Computed values

rhombohedral Ba₄PtO₆ (R-3c) was studied in DFT-PBE (remark: doubtful: it includes the strain energy of another functional's geometry), where its E_form equals -2.1 eV per atom.
Within WC, orthorhombic ScPb₂NbO₆ (Pmm2) (remark: doubtful: it includes the strain energy of another functional's geometry) is found to have an E_form of -2.4 eV per atom.
trigonal In₃AsSb₂ (P3m1) was studied in DFT-PBE (remark: doubtful: it includes the strain energy of another functional's geometry), where its E_form equals -0.1 eV per atom.
Within DFT-PBEsol, tetragonal HfSnSiGeO₈ (I-4m2) is found to have an E_form of -2.4 eV per atom.
Within rev-vdW-DF2, trigonal CdAl₂SnO₆ (P-3m1) is found to have an E_form of -2.2 eV per atom.
MgZnCl4 (P2/m) was studied in DFT (r2SCAN) (remark: doubtful: it includes the strain energy of another functional's geometry), where its E_form equals -1.7 eV per atom.
trigonal PdFe₂Co (P3m1) was studied in DFT-PBE (remark: doubtful: it includes the strain energy of another functional's geometry), where its E_form equals 0.1 eV per atom.
AlB2P2As (P3m1) was studied in DFT-PBE, where its E_form equals -0.1 eV per atom.
Within PBE+U, rhombohedral Mn₄CdO₈ (R-3m) is found to have an E_form of -1.8 eV per atom.
rhombohedral SnCdSeTe (R3m) was studied in PBE+D3(BJ), where its E_form equals -0.2 eV per atom.
trigonal Mn₂HgS₃ (P3m1) was studied in DFT-PBEsol, where its E_form equals -0.3 eV per atom.
B1 indium(III) nitride was studied in PET-MAD-S 1.6 (machine-learned potential), where its E_form equals 0.0 eV per atom. In experiments on InN (P63mc), the formation enthalpy is -17 kJ/mol (298 K, Barin thermochemical tables).
TaVWC2 (R3m) was studied in DFT-PBEsol, where its E_form equals -0.4 eV per atom.
B2 NbRu (Pm-3m) was studied in DFT-PBEsol, where its E_form equals -0.2 eV per atom.
Within DFT-PBEsol, monoclinic Mn₃Cd₃O₈ (C2/m) is found to have an E_form of -1.4 eV per atom.
tetragonal TaNb₂C₃ (I4/mmm) was studied in RPBE (remark: doubtful: it includes the strain energy of another functional's geometry), where its E_form equals -0.7 eV per atom.
Within PET-OMat-S (machine-learned potential), WZrSb2Cl2 (P-6m2) (remark: doubtful: it includes the strain energy of another functional's geometry) is found to have an E_form of -0.7 eV per atom.
Within DFT-PBE, monoclinic Ga₆AlP₂As₅ (Cm) is found to have an E_form of -0.4 eV per atom.
Within WC, orthorhombic HfSnO₄ (Pnc2) (remark: doubtful: it includes the strain energy of another functional's geometry) is found to have an E_form of -2.6 eV per atom.
rhombohedral Sb₂OSeTe (R3m) was studied in PBE+D3(BJ), where its E_form equals -0.4 eV per atom.
Zn2HfSnO6 (R3) was studied in SevenNet-l3i5 (machine-learned potential), where its E_form equals -2.1 eV per atom.
Within DFT-PBEsol, tetragonal Ba₂ZrTiO₆ (P4/mmm) is found to have an E_form of -3.3 eV per atom.
Within DFT-PBE, Pb4SeSTe2 (P4/mmm) (remark: doubtful: it includes the strain energy of another functional's geometry) is found to have an E_form of -0.4 eV per atom.
Within DFT-PBE, LiScCoH5 (P4/nmm) is found to have an E_form of -0.4 eV per atom.